Simulation summary

| formula | space group | system | theory | remark | result | expt. |
|---|---|---|---|---|---|---|
| rhombohedral zirconium ditelluride (ZrTe2) | R-3m | -2.4% uniaxial strain along [11-20] | HSE06+D3(BJ) | - | DOS within ~0.2 eV of EF 0.223 states/eV per atom; mean Fermi velocity ⟨vF⟩ 6.259 10⁵ m/s; energy difference ΔE with respect to the unstrained lattice 3.626 meV atom⁻¹; uniaxial stress σ (positive in tension) -1.592 GPa | - |
| tetragonal MgSnZn2Te4 | I-4 | - | r²SCAN | - | lowest ω_opt(Γ) (< 0 if imaginary) 34.52 cm⁻¹ | - |
| hexagonal Ti6AgSb2 | P-62m | - | r²SCAN | - | theoretical density 6.415 g/cc; mean nearest-neighbour distance 2.715 Å; unit-cell edge length a 7.332 Å; cell parameter along the c axis 3.550 Å; avg. NN distance at the Ag site (6 neighbors) 2.587 Å | - |
| RhCuTe4 | P2/m | +1.6% uniaxial strain along [100] | HSE06 | - | calculated Eg 0.00 eV | - |
| trigonal NaTlAg2Te2 | P-3m1 | - | PBEsol | - | isotropic shear modulus μ (Hill approximation) 14.50 GPa; Hill-averaged Young's modulus 37.89 GPa; c11 89.36 GPa; c12 50.34 GPa; c13 20.66 GPa | - |
| Ba2SnO4 | P21/m | - | rigid-ion Morse (force field) | - | largest normal-mode wavenumber at the simulation cell's Brillouin-zone center 762.0 cm⁻¹ | - |
| NiC2N2Se2 | C2/m | - | LDA+U | - | magnetization M 0.29 μB/atom | - |
| cubic LiTiRhPb | F-43m | +1% uniaxial strain along [001] | PET-OMat-S (machine-learned potential) | - | volume per atom 16.4 Å3/atom | - |
| LaHf2NbO8 | I-4 | - | PBEsol | - | formation energy from the elements -3.29 eV/atom | - |
| tetragonal lithium arsenate (Li3AsO4) | I-42m | - | PET-OMat-S (machine-learned potential) | without LO-TO splitting | highest Γ-point phonon frequency 765 cm⁻¹ | Li3AsO4 (Pnma): highest zone-centre phonon = 888 cm⁻¹ (powder, infrared absorption) |
| tetragonal Sr2HfS4 | I4/mmm | - | HSE06 | - | lowest photon energy hν with α ≥ 10 μm⁻¹ 2.971 eV; reflectivity at 589 nm 20.62 %; refractive index n (λ = 589 nm) 2.663; extinction coefficient at 589 nm 0.036; refractive index n (λ = 193 nm) 2.224; extinction coefficient at 193 nm 1.122 | - |
| RaAuOF | P4/nmm | - | LDA | - | volume per atom 17.1 Å3/atom | - |